First-principles data

According to r2SCAN+rVV10, Tl2Cd3Te4 [P-3m1] has a volume of 34 Å³/atom.

At the r2SCAN level, Sm6O8(O2) [C2/m] shows a volume of 14 Å³/atom.

At the PBEsol+DMFT at 600 K, paramagnetic level, Y2TcS4 [Cmc21] (double counting: following, kelvin: 600) shows a gap of the paramagnet by DMFT of 0.0 eV, a mass enhancement by DMFT of 1.7, an electronic heat capacity coefficient γ by DMFT, per formula unit of 29.7 mJ/(mol K²), a paramagnet's largest lasting local moment along one axis by DMFT of 0.7 μB and a largest instantaneous local moment along one axis by DMFT of 1.62 μB.

At the PBE level, ReO3-type titanium trifluoride shows a volume of 15 Å³/atom. In experiments on TiF3 (R-3c), the volume is 14.53 Å³/atom (diffraction).

At the r2SCAN level, orthorhombic K2PdBi2 [Cmcm] shows a calculated band gap of 0.5 eV.

According to r2SCAN, NaEuPS4 [Ama2] has a density of 3.40 g/cm³, an energy above competing phases of -6 meV/atom and a cohesive energy of 3.91 eV/atom.

At the LDA level, TbAuSn [P63mc] (compare: structure) (remark: 4f levels left out) shows a volume in LDA of 22.20 Å³ per atom and a formation energy in LDA of -0.911 eV per atom.

At the r2SCAN level, tetragonal K2CoMnS4 [I-4] shows a largest atomic moment of 3.23 μB, a magnetisation of 0.00 T, a size of the spin polarisation at Fermi level of 100 % and a lead of parallel spins over the best other order of -191.6 meV per magnetic atom.

According to r2SCAN+U, rhombohedral Mn5F6 [R-3m] has a magnetic moment of 0.5 μB/atom.

At the r2SCAN+U level, orthorhombic molybdenum(III) oxide (Mo2O3) [Immm] shows a formation energy of -1.8 eV/atom.

At the r2SCAN level, SrThF6 [C2/m] shows a formation energy of -4.4 eV/atom.

At the r2SCAN+D4 level, (XeF5)(BF4) [P4/n] shows a density of 3.43 g/cm³ and an energy above competing phases of -39 meV/atom.